compound & space group & case & functional & remark & result & measured \\
\hline
InTe & C2/m & - & PBE+D3(BJ) & - & volume 30.2 Å³/atom & InTe (Fm-3m): volume 29.22 Å³/atom (diffraction) \\
tetragonal ordered PbZr₀.₅Ti₀.₅O₃ & P4mm & - & GGA-PBE & doubtful: it includes the strain energy of another functional's geometry & energy relative to the Amm2 structure -14.18 meV/atom & - \\
Ta2CrSi6 & C222 & - & r²SCAN & - & theoretical band gap 0.00 eV & - \\
trigonal PbMg₂SSe₂ & P-3m1 & - & revPBE & - & volume 23.3 Å³/atom & - \\
hexagonal SiC & P-6m2 & uniaxial [1-100] strain of -1% & GFN1-xTB (tight binding) & - & energy relative to the unstrained cell 1.677 meV/atom; uniaxial stress, positive in tension -3.381 GPa & - \\
monoclinic Co-Ni-Al compound CoNiAl₂ & Pm & - & PET-OMat-S (machine-learned potential) & - & formation energy -0.33 eV/atom & - \\
tetragonal strontium zirconium ruthenium oxide Sr₂ZrRuO₆ & I4/m & - & GGA-PBE & - & density 5.792 g/cm³; mean distance to the nearest neighbour 2.138 Å; lattice constant a 5.705 Å; lattice constant c 8.166 Å; mean distance from the Zr site to its 6 nearest neighbours 2.085 Å & - \\
hexagonal rubidium calcium vanadium oxide RbCaV₃O₉ & P-6c2 & - & PBE+U & - & lattice constant a 7.495 Å; lattice constant c 10.93 Å & - \\